According to r2SCAN meta-GGA, intermetallic VMoPtNi (Pmmm) has a ρ(300 K) of 22 μΩ-cm.
According to B1WC, MgSO4 (I-4) (-0.5% axial strain in the [001] direction) has a V/N of 18 Å³ per atom. Experimentally, unstrained MgSO4 (Pnma) has a volume of 11.39 Å³/atom (300 K, diffraction).
At the r2SCAN+D3(BJ) level, tantalum niobium vanadium carbide (Ta2Nb3VC3) (P3m1) shows a ΔEf of -0.6 eV atom⁻¹.
At the r2SCAN meta-GGA level, Na2GeBr2Cl2 (Cmmm) shows an effective mass of electrons of 0.55 m_0.